Simulation summary

Crystal & Space group & Case & Theory & Remark & Result & observed \\
\hline
ordered Na₀.₅Li₀.₅Cl₀.₅Br₀.₅ & R3m & uniaxially strained by -1.5% along [0001] & GGA-PBE & - & lattice parameter a 3.966 Å; cell parameter along the c axis 19.27 Å; volumetric mass density 2.758 g/cm^3; mean NN distance 2.738 Å; shortest Na–neighbor distance in the first coordination shell 2.808 Å; largest Na–ligand distance in the first coordination shell 2.946 Å & - \\
ordered In₀.₆₂₅Al₀.₃₇₅P₀.₅As₀.₅ & Cm & - & GGA-PBEsol & - & directionally averaged hole effective mass (harmonic mean) 0.144 m_e; G_Hill 33.51 GPa; E_VRH 86.14 GPa; Poisson's ratio from the Hill-averaged bulk and shear moduli 0.285; HV (empirical estimate) 5.060 GPa & - \\
FeCoNi & Imm2 & uniaxially strained by +3% along [010] & PET-OMat-S (machine-learned potential) & - & strain energy Es -4.036 meV per atom; uniaxial tensile stress (negative in compression) 1.539 GPa & - \\
HfZr2TiO8 & C222 & C222 order with 50% unlike pairs & r²SCAN & - & ΔHf -3.68 eV/atom & - \\
B2NAs & P-4m2 & -0.5% biaxial strain in the (110) plane & r²SCAN & - & lowest ω_opt(Γ) (< 0 if imaginary) 317.5 cm^-1 & - \\
Si₆C₅Ge & Cm & -0.5% (001) biaxial strain & PET-OMAD-S (machine-learned potential) & - & mean atomic volume 11.6 Å3/atom & - \\
CrVF₆Cl₂ & Fm3̄m & - & GGA-PBE & - & electronic DOS in a window of about ±0.2 eV centered on the Fermi energy 1.201 states/eV per atom; spin polarization around the Fermi energy 99.86 %; maximum local spin moment 3.020 μB & - \\
YIn₂AlN₄ & Pmm2 & - & PET-OMat-S (machine-learned potential) & without LO-TO splitting & top zone-centre optical mode 612 cm^-1 & - \\
AgAuSe & P6₃/mmc & - & GGA-PBEsol & - & mean atomic volume 19.0 Å3/atom & - \\
ordered Hf₀.₂Zr₀.₄Ti₀.₄N & R3̄m & uniaxially strained by +1% along [0001] & GGA-PBEsol & - & mean atomic volume 10.8 Å3/atom & - \\
TiMoAl4 & Amm2 & - & LDA & - & electronic DOS in a window of about ±0.2 eV centered on the Fermi energy 0.625 states/eV per atom & - \\
Cu₂MnSn & Cmcm & -2.25% (100) biaxial strain & r²SCAN & - & electronic DOS in a window of about ±0.2 eV centered on the Fermi energy 0.396 states/eV per atom; spin polarization around the Fermi energy -31.98 %; maximum local spin moment 3.861 μB; strain energy Es 8.897 meV per atom; mean in-plane stress σ∥ (positive = tensile) -4.038 GPa & unstrained Cu2MnSn (Heusler, Fm-3m): ordered moment 4.1 μB (for Mn) \\
GeScSbSe₂Te₂ & I4̄m2 & uniaxially strained by -2.4% along [001] & GGA-PBE & - & strain energy Es 6.138 meV per atom; uniaxial tensile stress (negative in compression) -2.955 GPa & - \\
Ba2ZrNbO6 & P4/mmm & -3% uniaxial strain along [001] & PET-MAD-S 1.6 (machine-learned potential) & - & strain energy Es 12.66 meV per atom; uniaxial tensile stress (negative in compression) -9.902 GPa & - \\
BaPbH6 & R-3m & - & GGA-PBEsol & without LO-TO splitting & top zone-centre optical mode 1373 cm^-1 & - \\
CaPbTi₂O₆ & P4/mmm & - & PBE0 & - & calculated VBM–CBM gap 3.41 eV & - \\
PbSi₃C₄ & Cm & at the lattice parameters of SnSi₃C₄ & GGA-PBE & - & directionally averaged hole effective mass (harmonic mean) 0.671 m_e & - \\
ilmenite cadmium titanate & - & - & r²SCAN & without LO-TO splitting & top zone-centre optical mode 693 cm^-1 & highest zone-centre phonon 694 cm⁻¹ (powder, Raman spectroscopy) \\
ordered K₀.₄Na₀.₆Br & I4/mmm & - & r²SCAN & - & lowest ω_opt(Γ) (< 0 if imaginary) 29.15 cm^-1; average high-frequency dielectric constant 2.588; direction-averaged n(0) 1.609; birefringence Δn (ne − no) -0.006 & - \\
WMo2 & Fmmm & -1% uniaxial strain along [010] & MACE-MPA-0 (machine-learned potential) & - & strain energy Es 1.599 meV per atom; uniaxial tensile stress (negative in compression) -3.257 GPa & - \\
Hf₈C₅ & R3̄m & at the lattice parameters of Ti₈C₅ & PBEsol+SOC & - & calculated VBM–CBM gap 0.00 eV & - \\
InScZnO₄ & R3m & uniaxially strained by +3% along [11̄00] & LAK & - & directionally averaged hole effective mass (harmonic mean) 2.094 m_e; strain energy Es 5.329 meV per atom; uniaxial tensile stress (negative in compression) 4.637 GPa & - \\
cadmium aluminum selenide & Fd3̄m & at the lattice parameters of CdCr₂Se₄ & LDA & - & conduction-band effective mass 0.08 m_e & - \\
Ti₄WC₅ & R3̄m & uniaxially strained by +2% along [0001] & SevenNet-0 (machine-learned potential) & - & mean atomic volume 10.3 Å3/atom & - \\
half-Heusler yttrium palladium bismuthide & F4̄3m & - & revPBE & - & polycrystalline longitudinal sound velocity 3.733 km/s; transverse elastic wave velocity in the polycrystal 2.019 km/s; Debye characteristic temperature from elastic data 226.9 K & - \\
spinel hafnium(IV) nitride & - & - & PBE0 & - & calculated minimum direct energy gap 2.790 eV & Hf3N4 (cubic (c-Hf3N4), I-43d): band gap 1.8 eV \\
MgHgSnGeO6 & R3 & - & SevenNet-l3i5 (machine-learned potential) & - & ΔHf -1.54 eV/atom & - \\
titanium orthosilicate & Cmmm & - & GGA-PBEsol & doubtful & lowest ω_opt(Γ) (< 0 if imaginary) 91.70 cm^-1; average high-frequency dielectric constant 5.740; direction-averaged n(0) 2.396 & - \\
Y₂InN₃ & C2/m & - & rev-vdW-DF2 & doubtful: it includes the strain energy of another functional's geometry & ΔHf -1.27 eV/atom & - \\
Al₃PN₂ & Cmc2₁ & - & GGA-PBEsol & - & B0 151 GPa & - \\
CuAu-ordered GaAlN2 & P-4m2 & -3% uniaxial strain along [001], other dimensions held & revPBE+D3(BJ) & without LO-TO splitting & top zone-centre optical mode 724 cm^-1 & - \\
TaTi2VSi4 & Pmm2 & at 12 GPa & LAK & - & electronic DOS in a window of about ±0.2 eV centered on the Fermi energy 0.467 states/eV per atom & - \\